DFT results

Formula; Symmetry; Case; experiment; Functional; Remark; Result
CsGe2K; P23, #195; neutral vacancy on the K sublattice, potassium-rich environment; -; DFT (r2SCAN); -; ΔEf 1.09 eV
Tm6YP3S6; P-31m; -; -; DFT (r2SCAN); -; E_form -2.19 eV/atom
B2Co3Zn; P6/mmm, #191; -; -; DFT (r2SCAN); -; incompressibility 228 GPa
Ba10CuB5N12; C2/m; -; -; DFT (r2SCAN); -; net magnetization 0.00 Bohr magnetons per atom
MnO6Si2Sn; C2/c, #15; (1 1 0)-oriented surface; -; r2SCAN+U; -; specific surface energy 0.53 J/m^2
As2Er2NiRh; P-6m2, #187; (10-12)-oriented surface, spin-unpolarized; -; r2SCAN+rVV10; perhaps lowered by a distortion; specific surface energy 1.65 J/m^2
Rh2SbSc; I4/mmm, #139; -; -; DFT (r2SCAN); -; "crystallographic density Dx 9.41 g/cm3; E_compound − E_competing phases 25 meV/atom; cohesive energy of the solid 5.23 eV/atom; electronic DOS g(EF) 0.37 per eV per atom"
Al5As12Ga4In3; I-4, #82; -; -; hybrid DFT (HSE06); -; "theoretical Eg^dir 1.63 eV; theoretical electronic band gap Eg with SOC included 1.51 eV"
CuInMg2O16W4; C2, #5; -; -; hybrid DFT (HSE06); -; E_form -2.09 eV/atom
Ca2Nb2O7 (calcium pyroniobate); Fd-3m, #227; (1 1 0)-oriented surface; -; DFT (r2SCAN); -; specific surface energy 1.43 J/m^2
P4PtRh; P21/c, #14; slab: large; -; DFT (r2SCAN); -; "adsorption energy E_ads of H at the r2SCAN level -0.71 eV; adsorption energy E_ads of S at the r2SCAN level -0.61 eV; r2SCAN-calculated ΔΔE_ads(H − S) -0.10 eV"
fluorite-type LaH2; Fm-3m; -; volume = 15.17 Å³/atom (diffraction); DFT (r2SCAN); -; average volume per atom 15.2 Å³/atom
B2C6Ta7; P-3m1, #164; -; -; DFT (r2SCAN); -; average volume per atom 10.7 Å³/atom
CCa10O27P6; P1, #1; (1 1 0)-oriented surface; -; DFT (r2SCAN); -; specific surface energy 0.79 J/m^2
B2BaIr2; I4/mmm, #139; (0 0 1)-oriented surface; -; DFT (r2SCAN); -; work function 2.16 eV
BeCaHP; P3m1, #156; -; -; derived from a search for surface states (r2SCAN); -; semi-local surface gap normalised to the bulk value, Eg,surf/Eg,bulk 86 %